vdW-DF-cx run on CeCu2Si2 [I4/mmm] finished: site-resolved spin magnetic moment of Ce = 0.00 Bohr magnetons [observed: ordered moment = 0.1 μB (for Ce, roughly, at a low temperature, by neutron diffraction, in crystals that order, where others only superconduct)]
HSE06+SOC run on Bi2Ge3S6 [C2/m], p-type transport finished: thermopower S with 1e+21 carriers/cm³ at 300 K = 23 uV/K
HSE06+SOC run on Ba3S2Te [P-3m1] finished: a-axis Seebeck coefficient α_a (undoped, T = 900 K) = -542 uV/K, thermoelectric power of the undoped crystal parallel to the c axis at 900 K = -1263 uV/K
r2SCAN+SOC run on rhombohedral Sb2Se3 [R-3m] (remark: The undoped crystal's own electrons and holes change the coefficient by 10 μV/K or more up to 10¹⁸ per cm³ at 300 K, up to 10¹⁹ at 600 K and up to 10²⁰ at 900 K, and the second set's often at heavier doping and lower temperature too. Those values hang on the gap, and on giving electrons and holes the same relaxation time. r2SCAN usually makes a gap too narrow. HSE06 gives these bands a gap of 0.19 eV) finished: a-axis Seebeck coefficient α_a (undoped, T = 600 K) = -32 uV/K, a-axis Seebeck coefficient α_a (undoped, T = 900 K) = -15 uV/K